DFT results

Compound	Symmetry	Functional	Calculated band gap Eg [eV]	observed
TaTeCl9	C2/c	HSE06 hybrid DFT	3.75	-
tetragonal LiRbS	No. 129	HSE06 hybrid DFT	3.84	-
tetragonal Ti2Ca3O7	No. 139	HSE06 hybrid DFT	3.40	Ti2Ca3O7 (Cmc21): band gap = 3.94 eV (single crystal, 300 K, optical absorption)
rhombohedral MoBi6O12	No. 148	an optimally tuned hybrid with spin-orbit coupling	2.58	-
hexagonal Y2CS	No. 194	HSE06 hybrid DFT	0.68	-
tetragonal AlCd2CuSe4	No. 121	HSE06 hybrid DFT	1.81	-
tetragonal TaLiTeO6	No. 113	r2SCAN+rVV10	2.53	-
orthorhombic ZnCa3Ge2	No. 62	HSE06 hybrid DFT	0.00	-
monoclinic TiCu2Se3	No. 12	HSE06 hybrid DFT	0.78	-
monoclinic Ta3GdO9	No. 15	HSE06 hybrid DFT	5.85	-
CrGa15Bi8P8	C2	HSE06 hybrid DFT	0.00	-
monoclinic Ba2NbO9P2F	No. 4	HSE06 hybrid DFT	4.83	-
monoclinic Ba3In2As4O16	No. 14	HSE06 hybrid DFT	5.01	-
cubic V2TiO7	No. 205	r2SCAN+U	2.49	-
β-TiAl2O5	-	HSE06 hybrid DFT	4.75	-
cubic WS7F48	No. 229	HSE06 hybrid DFT	6.81	-